{"formula": "LaYNb2O8", "sg": "C2, no. 5", "case": "under +2.25% shear between [001] and [010]", "xc": "optB88-vdW", "calculated bandgap [eV]": 3.66}
{"formula": "TaVRe", "sg": "Imma, no. 74", "case": "lattice fixed to that of HfVRe", "xc": "LDA", "calculated bandgap [eV]": 0.00}
{"formula": "Cu2CoMnO4", "sg": "I-4m2", "case": "+0.5% biaxial strain in the (001) plane", "xc": "PBEsol", "calculated bandgap [eV]": 0.00}
{"formula": "Cu2PI", "sg": "P-6m2, no. 187", "xc": "rev-vdW-DF2", "calculated bandgap [eV]": 0.00}
{"formula": "ordered RbMg0.5Zn0.5F3", "sg": "P4/mmm, no. 123", "case": "biaxially strained by -0.75% in the (001) plane", "xc": "HSE06@PBE", "calculated bandgap [eV]": 7.11}
{"formula": "TaVCSi", "sg": "R3m, no. 160", "case": "under 5 GPa", "xc": "PBE", "calculated bandgap [eV]": 0.00}
{"formula": "MnNiC2O6", "sg": "R-3, no. 148", "xc": "HSE03", "calculated bandgap [eV]": 4.07}
{"formula": "V2MoO8", "case": "free-standing 2D crystal, uniaxial Δa/a0 = -0.5%, with a the shortest lattice vector", "xc": "r2SCAN", "calculated bandgap [eV]": 1.60}
{"formula": "GaAlO3", "sg": "R3c", "case": "+3% uniaxial strain along [0001]", "xc": "HSE06@PBE", "calculated bandgap [eV]": 5.49, "expt.": "GaAlO3 (alloy, R-3c): band gap 6.45 eV (film, XPS energy-loss onset)"}
{"formula": "ordered Na1.5Li1.5P", "sg": "Pmmm, no. 47", "xc": "PW91", "calculated bandgap [eV]": 0.56}
{"formula": "Ni4In7Sb", "sg": "R3m, no. 160", "xc": "PBEsol", "calculated bandgap [eV]": 0.00}
{"formula": "NiPS3", "sg": "C2/m", "case": "+1.5% biaxial strain in the (001) plane", "xc": "r²SCAN0", "calculated bandgap [eV]": 4.05, "expt.": "unstrained NiPS3 (monoclinic, C2/m): band gap 1.6 eV (approximate)"}
{"formula": "Ga5PAs4", "sg": "R3m", "xc": "PBEsol", "calculated bandgap [eV]": 0.62, "expt.": "GaP0.2As0.8 (alloy, F-43m): band gap 1.67 eV (polycrystal, 1e+17 carriers per cm³, 300 K, direct, electroreflectance)"}
{"formula": "K4CdP2", "sg": "R-3m, no. 166", "case": "uniaxial strain ε = -0.8% along [11-20]", "xc": "LDA", "calculated bandgap [eV]": 0.70}
{"formula": "ordered In0.5Al0.5N", "sg": "P3m1, no. 156", "case": "+1.5% axial strain along [0001] at fixed cross-section", "xc": "GW (G0W0 from PBE)", "calculated bandgap [eV]": 1.61, "expt.": "In0.5Al0.5N (alloy, wurtzite, P63mc): optical gap 2.56 eV (film, sputtered on sapphire, degenerate n-type 10^20-10^21 cm-3, Burstein-Moss shifted)"}
{"formula": "AlB3N2As2", "sg": "P3m1, no. 156", "xc": "GFN1-xTB (tight binding)", "calculated bandgap [eV]": 0.00}
{"formula": "Ta", "sg": "I4/mmm, no. 139", "xc": "r2SCAN", "calculated bandgap [eV]": 0.00, "expt.": "Ta (phase not stated): band gap 0 eV (a metal, no gap)"}
{"formula": "AuAlO2", "sg": "R-3m", "xc": "PBE", "calculated bandgap [eV]": 0.50}
{"formula": "LaLuAl2O6", "sg": "I-42m, no. 121", "case": "uniaxial strain ε = +2.4% along [001]", "xc": "HSE06@PBE", "calculated bandgap [eV]": 5.40}
{"formula": "Ba2GaFeO4F2", "sg": "I4/mmm, no. 139", "case": "lattice fixed to that of Ba2ScGaO4F2", "xc": "PBEsol", "calculated bandgap [eV]": 0.00}
{"formula": "Hf3SnO8", "sg": "Amm2", "case": "+2.4% biaxial strain in the (001) plane", "xc": "PBE", "calculated bandgap [eV]": 2.67}
{"formula": "zinc-blende Si0.5Ge0.5", "sg": "F-43m, no. 216", "xc": "PBEsol", "calculated bandgap [eV]": 0.46, "expt.": "Si0.5Ge0.5 (alloy, amorphous): optical gap 1.45 eV (film, hydrogenated a-Si,Ge:H, about 50 at.% Ge, glow discharge, Tauc plot)"}
{"formula": "SnGeSSe", "sg": "Pm", "case": "+3% biaxial strain in the (001) plane", "xc": "r²SCAN+rVV10", "calculated bandgap [eV]": 1.18}
{"formula": "cubic GaN", "case": "+3% biaxial strain in (001), no Poisson relaxation", "xc": "GW (G0W0 from LDA)", "calculated bandgap [eV]": 2.44, "expt.": "unstrained GaN (zincblende, F-43m): band gap 3.3 eV (0 K)"}